DFT results

We ran r2SCAN+rVV10 on HgCd3S4 [P-43m] and found that its volume is 25 Å³ per atom. When AlCu5Si [Cm] is calculated with DFT-r2SCAN, the volume is 12 Å³ per atom. We ran r2SCAN+rVV10 on Rb2AgTaSe4 [Fddd] and found that its volume is 32 Å³ per atom. We ran DFT-r2SCAN on Ga4V2O11 [P213] and found that its volume is 14 Å³ per atom. When BaMoO4 [P2_1/c] is calculated with r2SCAN+U, the volume is 18 Å³ per atom. In experiments on BaMoO4 (I41/a), the volume is 16.67 Å³/atom (298 K, diffraction). We ran DFT-HSE06 on O7Pt3Zn [R-3] and found that its volume is 12 Å³ per atom. When As2BaOs2 [I4/mmm] is calculated with revTPSS, the volume is 21 Å³ per atom. We ran r2SCAN+U on K2TiW3O12 [Pn-3m] and found that its volume is 13 Å³ per atom. We ran DFT-r2SCAN on SrGe(BO3)2 [R-3] and found that its volume is 11 Å³ per atom. When CaInSi [P3m1] is calculated with DFT-r2SCAN, the volume is 25 Å³ per atom. When NaPb2LaSnSe5 [R3m] is calculated with DFT-r2SCAN, the volume is 29 Å³ per atom. We ran DFT-PBEsol on Cs3KO [P63/mmc] and found that its volume is 61 Å³ per atom. We ran DFT-r2SCAN on AgS2Sc [R-3m] and found that its volume is 19 Å³ per atom. We ran DFT-r2SCAN on HfN4Nb2O [Cmc2_1] and found that its volume is 13 Å³ per atom. We ran r2SCAN+rVV10 on CdZnInSbTe2 [Cc] and found that its volume is 32 Å³ per atom. When CsHgP [Cmcm] is calculated with r2SCAN+rVV10, the volume is 36 Å³ per atom. We ran r2SCAN+U on TlAgTi2V2O10 [Pna21] and found that its volume is 15 Å³ per atom. When Al4NiZn [P4/nbm] is calculated with DFT-r2SCAN, the volume is 15 Å³ per atom. When SrPbHf2O6 [Pmn21] is calculated with DFT-r2SCAN, the volume is 14 Å³ per atom. We ran DFT-r2SCAN on ZnZr3 [P4/nmm] and found that its volume is 21 Å³ per atom. When NdRhSn [P-62m] is calculated with DFT-r2SCAN, the volume is 22 Å³ per atom. When FOSb [P2_12_12_1] is calculated with r2SCAN+D4, the volume is 17 Å³ per atom. In experiments on FOSb (Pnma), the volume is 16.62 Å³/atom (diffraction). We ran DFT-r2SCAN on Ga2GeB2O8 [P21/c] and found that its volume is 9 Å³ per atom. When InLuN2 [R-3m] is calculated with r2SCAN+rVV10, the volume is 13 Å³ per atom. When Ba3La2ZnPb3 [P63/mcm] is calculated with DFT-r2SCAN, the volume is 38 Å³ per atom. We ran DFT-PBEsol on PbLa4Ti4O15 [P-3c1] and found that its volume is 12 Å³ per atom. We ran r2SCAN+U on almandine garnet Al2Fe3O12Si3 and found that its volume is 10 Å³ per atom. In experiments on Al2Fe3O12Si3 (Ia-3d), the volume is 9.51 Å³/atom (diffraction). We ran DFT-HSE06 on AgScTe4V2 [P2_1/m] and found that its volume is 26 Å³ per atom. We ran DFT-HSE06 on CuK3Si2Sn2 [Pmmn] and found that its volume is 32 Å³ per atom. We ran DFT-r2SCAN on CoGa [R-3m] and found that its volume is 12 Å³ per atom. Measurements on CoGa (Pm-3m) find a volume of 11.92 Å³/atom (diffraction). We ran r2SCAN+rVV10 on Bi4NiTe3 [R3m] and found that its volume is 30 Å³ per atom. We ran DFT-r2SCAN on Y2Zn17 [R-3m] and found that its volume is 15 Å³ per atom. In the lab, it shows a volume of 16.07 Å³/atom (diffraction).